Calculated properties

| compound | symmetry | theory | maximum aqueous decomposition free energy per iron atom between −0.2 and 0.2 V at pH 0 [eV] |
|---|---|---|---|
| Fe8S7Cl | P4mm | derived from a Pourbaix diagram (r2SCAN, with tabulated energies of ions and oxides) | 1.08 |